Compound; Symmetry; System; Functional; Remark; Result; experiment
BiSBr; P2_1/m; -1.6% biaxial strain in the (100) plane; rVV10; without LO-TO splitting; highest-frequency Γ mode without LO–TO splitting 251 1/cm; unstrained BiSBr (Pnma): highest zone-centre phonon = 286.7 cm⁻¹ (Raman spectroscopy)
ordered TiS2Br1.5Cl0.5; P1; -; BEEF-vdW; -; reciprocal of the direction-averaged inverse hole effective mass 2.304 m₀; -
GaAlY; P-6m2; -; DFT (LDA); doubtful: it relaxed to a cell whose proportions differ from the given one's by over 8%; "C13 64.29 GPa; C33 89.64 GPa; C44 84.80 GPa; Voigt-Reuss-Hill Poisson ratio ν_VRH 0.209; longitudinal acoustic velocity (polycrystalline average) 5.624 km/s; polycrystalline transverse sound velocity 3.413 km/s"; -
ZnSrO2; R-3m; +2% biaxial strain in the (10-10) plane, other dimensions held; r2SCAN+D4; -; static dielectric constant ε0 7.0; -
BaPdSnSi2; I4mm; +4.5% shear strain between [001] and [110]; DFT-r2SCAN; -; "average nearest-neighbor distance 2.716 angstrom; shortest Sn nearest-neighbour distance 2.752 angstrom; longest Sn bond length in the first coordination shell 2.827 angstrom"; -
MoGeO2; C2/m; -; r2SCAN+rVV10; -; bulk modulus K 160 GPa; -
Si5C; P3m1; -; vdW-DF; -; DOS within ~0.2 eV of EF 0.043 states/eV per atom; -
ZnHg3Cd2S6; Cm; -; DFT-r2SCAN; -; atomic volume 24.6 Å^3/atom; -
LiAu3Lu4; P4/mmm; -; PET-OMat-S (machine-learned potential); -; "C44 31.11 GPa; Voigt-Reuss-Hill Poisson ratio ν_VRH 0.312; longitudinal acoustic velocity (polycrystalline average) 2.830 km/s; polycrystalline transverse sound velocity 1.478 km/s; elastic Debye temperature θD 174.9 K"; -
In2Zr2N; R-3m; -; DFT-PBEsol; -; atomic volume 18.8 Å^3/atom; -
Co2Al2Si; P-3m1; +1% uniaxial strain along [0001]; HISS; -; atomic volume 12.3 Å^3/atom; -
CdSrAsI; R-3m; -1% biaxial strain in the (0001) plane; rVV10; -; softest optical mode frequency at q = 0 (negative if unstable) 26.95 1/cm; -
ordered CdS0.2Se0.2Te0.6; Cm; -; SevenNet-0 (machine-learned potential); -; formation energy per atom -0.53 eV per atom; -
Ge3Si7; R3m; +1.5% biaxial strain in the (0001) plane; DFT-PBEsol; without LO-TO splitting; highest-frequency Γ mode without LO–TO splitting 485 1/cm; Ge3Si7 (alloy, Fd-3m): highest zone-centre phonon = 499 cm⁻¹ (film, Raman)
ScAlN2; Pmc21; +1.5% uniaxial strain along [010]; DFT-HSE06; -; calculated Eg 2.66 eV; -
Pt2Ga3; P-3m1; -; DFT-r2SCAN; -; "mass per unit volume 12.17 g/cm^3; average nearest-neighbor distance 2.525 angstrom; lattice constant a 4.244 angstrom; unit-cell edge length c 5.244 angstrom; average distance from the Ga site to the atoms in its nearest-neighbour shell 2.775 angstrom"; a = 4.22, c = 5.17 Å (D5_13)
SnFeRuZr; F-43m; -; DFT-PBEsol; -; softest optical mode frequency at q = 0 (negative if unstable) 195.2 1/cm; -
zeta′-SnAu5; -; at 15 GPa; DFT-PBEsol; without LO-TO splitting; highest-frequency Γ mode without LO–TO splitting 177 1/cm; -
CrSrF6; P312; on the lattice of SrMoF6; PBEsol+U; -; softest optical mode frequency at q = 0 (negative if unstable) 64.80 1/cm; -
ordered Cs2Se0.5S2.5; Cm; -; DFT-r2SCAN; without LO-TO splitting; highest-frequency Γ mode without LO–TO splitting 462 1/cm; -
Ba2AgAs; R-3m; -; DFT-r2SCAN; -; calculated Eg 0.88 eV; -
BiAlF6; R-3; -; DFT-PBEsol; without LO-TO splitting; highest-frequency Γ mode without LO–TO splitting 589 1/cm; -
Ca2OPo; P4/nmm; -; DFT-PBEsol; doubtful; reciprocal of the direction-averaged inverse hole effective mass 0.565 m₀; -
BaPdInAl2; I4mm; -; SevenNet-l3i5 (machine-learned potential); -; formation energy per atom -0.52 eV per atom; -
MgBa2Se2Cl2; I4/mmm; on the lattice of Ba2MgS2Cl2; DFT-r2SCAN; -; "average nearest-neighbor distance 2.752 angstrom; ⟨d⟩ from the Se site to its 2 NNs 2.474 angstrom"; -
Sn2TaZrS8; C2/m; -; DFT-HSE06; -; calculated Eg 0.00 eV; -
CGe; I2_12_12_1; -; DFT-r2SCAN; -; "mass per unit volume 5.781 g/cm^3; average nearest-neighbor distance 1.848 angstrom; lattice constant a 4.470 angstrom; lattice parameter b 4.712 angstrom; unit-cell edge length c 9.236 angstrom; ⟨d⟩ from the C site to its 4 NNs 1.848 angstrom"; -
PtRuHfSc; F-43m; -; DFT (LDA); -; "DOS within ~0.2 eV of EF 0.710 states/eV per atom; mean magnitude of the group velocity on the Fermi surface 4.679 10⁵ m/s"; -
Al2CuAg; Pmm2; on the lattice of AgCuZn2; DFT-HSE06; -; "DOS within ~0.2 eV of EF 0.157 states/eV per atom; mean magnitude of the group velocity on the Fermi surface 7.811 10⁵ m/s"; -
BeAuAs; P6_3mc; -; r2SCAN+D4; -; atomic volume 17.0 Å^3/atom; -
BSi2P; I-42d; -; DFT-PBEsol; -; "C33 219.1 GPa; C44 115.9 GPa; Voigt-Reuss-Hill Poisson ratio ν_VRH 0.191; empirically estimated Vickers hardness 14.53 GPa; longitudinal acoustic velocity (polycrystalline average) 9.673 km/s; polycrystalline transverse sound velocity 5.979 km/s"; -
ordered In0.25Ga0.75P; R3m; on the lattice of InGa3As4; DFT-PBEsol; without LO-TO splitting; highest-frequency Γ mode without LO–TO splitting 328 1/cm; -